DFT results

| Crystal | Space group | Case | experiment | Theory | Remark | Result |
|---|---|---|---|---|---|---|
| Mo2Ti3Mn | R-3m | - | - | SevenNet-l3i5 (machine-learned potential) | - | lowest Γ-point phonon frequency excluding acoustic modes (imaginary reported as negative) 84.03 1/cm |
| ordered In0.75Al0.25P0.75Sb0.25 | R3m | sheared by +3.38% between the [0001] and [11-20] axes | - | BEEF-vdW | - | lowest Γ-point phonon frequency excluding acoustic modes (imaginary reported as negative) 31.56 1/cm |
| KAgF2 | P63/mmc | - | - | r2SCAN | - | lowest Γ-point phonon frequency excluding acoustic modes (imaginary reported as negative) 32.83 1/cm; mean electronic dielectric constant ε∞ 2.553; direction-averaged n(0) 1.598; Δn (ne − no) -0.033 |
| BaSrGe | F-43m | at the lattice parameters of BaSrSi | - | PET-OMAD-S (machine-learned potential) | - | lowest Γ-point phonon frequency excluding acoustic modes (imaginary reported as negative) 105.0 1/cm |
| MgScZr | I4mm | - | - | PBEsol | - | lowest Γ-point phonon frequency excluding acoustic modes (imaginary reported as negative) 181.0 1/cm; e-ph resistivity at 300 K (I ∥ ab) 36.04 μΩ-cm; phonon resistivity ρph parallel to c at T = 300 K 44.67 μΩ-cm; total EPC strength λ 0.336; mean free path le of conduction electrons at 300 K 6.189 nm |
| MoRuNiAl | F-43m | at the lattice parameters of TiRuNiAl | - | HSE06 | doubtful | lowest Γ-point phonon frequency excluding acoustic modes (imaginary reported as negative) 153.1 1/cm |
| Cs2SiCl5Br | I4mm | - | - | PBEsol | - | lowest Γ-point phonon frequency excluding acoustic modes (imaginary reported as negative) 47.26 1/cm; mean electronic dielectric constant ε∞ 2.942; direction-averaged n(0) 1.715; Δn (ne − no) 0.014 |
| α-PbO2-type germania | Pbcn | (001) in-plane biaxial strain of -0.75% | unstrained GeO2 (P42/mnm): electronic permittivity 4.4 (along c); unstrained GeO2 (quartz, P3121): refractive index 1.735 | PBEsol | - | lowest Γ-point phonon frequency excluding acoustic modes (imaginary reported as negative) 192.3 1/cm; mean electronic dielectric constant ε∞ 4.543; direction-averaged n(0) 2.131 |
| CaCu2Si2N | I4/mmm | - | - | LDA | - | lowest Γ-point phonon frequency excluding acoustic modes (imaginary reported as negative) 119.9 1/cm |
| RbNaOsO4 | I-4 | - | - | PBEsol | - | lowest Γ-point phonon frequency excluding acoustic modes (imaginary reported as negative) 80.19 1/cm; mean electronic dielectric constant ε∞ 2.605; direction-averaged n(0) 1.614 |
| Ca4GeSe5 | I4 | - | - | HSEsol | - | lowest Γ-point phonon frequency excluding acoustic modes (imaginary reported as negative) 66.08 1/cm |
| ordered In0.75Al0.25As0.5Sb0.5 | Cmm2 | - | - | SevenNet-l3i5 (machine-learned potential) | - | lowest Γ-point phonon frequency excluding acoustic modes (imaginary reported as negative) 41.39 1/cm |
| Ta3W2N5 | P-6m2 | - | - | SevenNet-0 (machine-learned potential) | - | lowest Γ-point phonon frequency excluding acoustic modes (imaginary reported as negative) 48.73 1/cm |
| PbB2SiO6 | R-3 | at the lattice parameters of PbB2GeO6 | - | r2SCAN | - | lowest Γ-point phonon frequency excluding acoustic modes (imaginary reported as negative) 69.60 1/cm; mean electronic dielectric constant ε∞ 3.655; direction-averaged n(0) 1.912; Δn (ne − no) -0.046 |
| cadmium oxide | Fm-3m | (001) in-plane biaxial strain of -1.6% | - | PET-OMAD-S (machine-learned potential) | - | lowest Γ-point phonon frequency excluding acoustic modes (imaginary reported as negative) 213.7 1/cm |
| ordered AlSCl0.5Br0.5 | Cm | - | - | r²SCAN+D3(BJ) | - | lowest Γ-point phonon frequency excluding acoustic modes (imaginary reported as negative) 55.45 1/cm |
| In2PbCl6 | R3 | - | - | vdW-DF-C09 | - | lowest Γ-point phonon frequency excluding acoustic modes (imaginary reported as negative) 39.83 1/cm |
| Rb2SCl6 | Fm-3m | uniaxial strain ∥ [111]: +1% | - | r²SCAN+D4 | - | lowest Γ-point phonon frequency excluding acoustic modes (imaginary reported as negative) 54.76 1/cm; mean electronic dielectric constant ε∞ 3.522; direction-averaged n(0) 1.877; Δn (ne − no) -0.010 |
| Rb2BaCd2O4 | C2/m | - | - | r2SCAN | - | lowest Γ-point phonon frequency excluding acoustic modes (imaginary reported as negative) 57.69 1/cm; mean electronic dielectric constant ε∞ 3.529; direction-averaged n(0) 1.879 |
| CuNCO | Cmcm | - | - | r²SCAN+D3(BJ) | - | lowest Γ-point phonon frequency excluding acoustic modes (imaginary reported as negative) -85.33 1/cm |
| lanthanum fluoride selenide | P63mc | - | - | PBEsol | - | lowest Γ-point phonon frequency excluding acoustic modes (imaginary reported as negative) 26.59 1/cm; mean electronic dielectric constant ε∞ 5.204; direction-averaged n(0) 2.281; Δn (ne − no) 0.140 |
| α-nitrogen dioxide | - | - | - | HSE06+D3(BJ) | - | lowest Γ-point phonon frequency excluding acoustic modes (imaginary reported as negative) 43.49 1/cm |
| Al3Co2 | P-3m1 | - | - | PET-OMat-S (machine-learned potential) | - | lowest Γ-point phonon frequency excluding acoustic modes (imaginary reported as negative) 193.6 1/cm |
| SrAlB2O6 | R-3 | - | - | PBEsol | - | lowest Γ-point phonon frequency excluding acoustic modes (imaginary reported as negative) 105.2 1/cm |